DFT results

When monoclinic TaVNb₂O₁₀ [Cm, #8] is calculated with HSE06, the calculated band gap is 2.27 eV.
Measurements on Pt3Fe (Pm-3m) find a volume of 14.42 Å³/atom (diffraction). We ran revPBE on L12 Pt₃Fe [Pm3̄m, #221] (remark: not the ground state) and found that its volume is 15.2 Å³/atom.
We ran PBE on Ti6CN5 [C2/m] (-1.5% biaxial strain in the (001) plane) and found that its volume is 9.5 Å³/atom.
When orthorhombic SiO₂ [Pna2₁, #33] (biaxially strained by +1.5% in the (001) plane) is calculated with PBE (remark: doubtful), the hole mass (harmonic mean over directions) is 2.045 m_e.
When YTaO4 [P-4m2] (at 4.5 GPa) is calculated with PBEsol, the change in volume is -2.245 %.
We ran PBE on orthorhombic ordered HfGa₀.₅Al₀.₅ [Cmmm, #65] (+2% biaxial (010) strain at constant perpendicular cell length) and found that its density of states within about 0.2 eV of the Fermi level is 0.758 states/eV per atom, its energy relative to the unstrained cell is 10.94 meV/atom and its mean in-plane stress, positive in tension is 4.671 GPa.
We ran WC on trigonal ordered ZnS₀.₅Se₀.₂₅Te₀.₂₅ [P3m1, #156] (P3m1-type order, 10% pairs of dissimilar atoms) (remark: doubtful: the gap is so narrow that the bands may be crossed or inverted) and found that its calculated band gap is 0.14 eV.
We ran GW (G0W0 from PBE) on α-CsPbI₃ and found that its calculated smallest direct gap is 2.164 eV.
We ran HSE06@PBE on Cd2SeSO8 [Pm] and found that its calculated band gap is 4.03 eV.
We ran WC on In2GaAlO6 [P-6m2] and found that its formation energy is -2.09 eV/atom.
We ran LDA on hexagonal Ti₄CdSnC₂ [P6̄m2, #187] (biaxially strained by +1.2% in the (0001) plane) and found that its strain normal to the (0001) plane is -0.619 %.
In experiments on MgS (Fm-3m), the highest zone-centre phonon is 240 cm⁻¹ (infrared spectroscopy). When hexagonal MgS [P6₃mc, #186] is calculated with r²SCAN+D3(BJ)-ATM (remark: without LO-TO splitting), the highest zone-center phonon frequency is 408 cm-1.
When orthorhombic KLaTi₂O₆ [Amm2, #38] (biaxially strained by -0.5% in the (001) plane) is calculated with RPBE, the energy relative to the unstrained cell is 0.753 meV/atom and the mean in-plane stress, positive in tension is -1.569 GPa.
When hexagonal Co₄InGaO₇ [P6₃/mmc, #194] is calculated with PBE+U, the lattice constant a is 3.344 Å and the lattice constant c is 32.80 Å.
When Ge-IV (under an applied pressure of 3 GPa) is calculated with Tersoff (force field), the lowest optical phonon at the zone centre (negative if imaginary) is 112.2 cm⁻¹.
When an isolated sheet of CuBr is calculated with PBE, the electron affinity is 3.68 eV.
We ran PBE+U on Na3Li2CoO4 [Pmn21] and found that its volume is 12.0 Å³/atom.
When monoclinic Sr₆Y₂Fe₄O₁₅ [C2, #5] is calculated with PBE+U, the lattice constant a is 17.85 Å, the lattice constant b is 5.904 Å, the lattice constant c is 7.983 Å and the β of the conventional cell is 90.60 °.
We ran SevenNet-0 (machine-learned potential) on orthorhombic ordered Sr₀.₅Ca₀.₅HfO₃ [Amm2, #38] and found that its volume is 13.2 Å³/atom.
We ran PET-OMat-S (machine-learned potential) on monoclinic NaAgO₂ [C2/m, #12] (+4.5% [010]/[100] shear strain) and found that its energy relative to the unstrained cell is 1.105 meV/atom and its shear stress is 0.587 GPa.
When orthorhombic ordered Si₀.₅Ge₀.₅ [Pmna, #53] (-3% biaxial (001) strain at constant perpendicular cell length) is calculated with PBEsol, the lowest optical phonon at the zone centre (negative if imaginary) is 60.00 cm⁻¹.
When trigonal W₃NbS₅Se₃ [P3m1, #156] is calculated with rev-vdW-DF2, the density of states within about 0.4 eV of the Fermi level is 0.222 states/eV per atom.
When trigonal Cd₂ZnTe₃ [P3m1, #156] (biaxially strained by -3.6% in the (0001) plane) is calculated with PBE, the strain normal to the (0001) plane is 2.605 %.
We ran PBE on B2NP [P-4m2] (Pm order with 67% unlike pairs) and found that its density is 3.154 g/cm³ and its mean distance to the nearest neighbour is 1.740 Å.
We ran SevenNet-l3i5 (machine-learned potential) on trigonal AuNiSn₂ [P3m1, #156] and found that its bulk modulus is 90 GPa.
We ran PBE on trigonal Co₄Cu₃Al₇ [P3m1, #156] (+0.8% uniaxial deformation along [112̄0]) and found that its mean transverse strain is -0.244 %.
When In3Al2NP4 [R3m] is calculated with GFN1-xTB (tight binding), the volume is 22.6 Å³/atom.
When orthorhombic ordered Mg₀.₅Zn₀.₅S₀.₅Se₀.₅ [Pmm2, #25] (-1% uniaxial deformation along [001]) is calculated with PET-OMat-S (machine-learned potential), the volume is 23.3 Å³/atom.
We ran TPSS on trigonal ordered In₀.₂₅Ga₀.₇₅Se₀.₅S₀.₅ [P3m1, #156] (remark: doubtful: it includes the strain energy of another functional's geometry) and found that its formation energy is -0.57 eV/atom.
When tetragonal CsPbI₂Br [P4/mmm, #123] (under an applied pressure of 4 GPa) is calculated with GW (G0W0 from PBE), the calculated smallest direct gap is 1.161 eV.
We ran PET-OMat-S (machine-learned potential) on hexagonal Ti₄AlGeC₂ [P6̄m2, #187] (biaxially strained by +2.4% in the (0001) plane) and found that its volume is 14.2 Å³/atom.
When alpha-MoSi₂ [I4/mmm, #139] (biaxially strained by +0.75% in the (110) plane) is calculated with r2SCAN, the density of states within about 0.2 eV of the Fermi level is 0.074 states/eV per atom.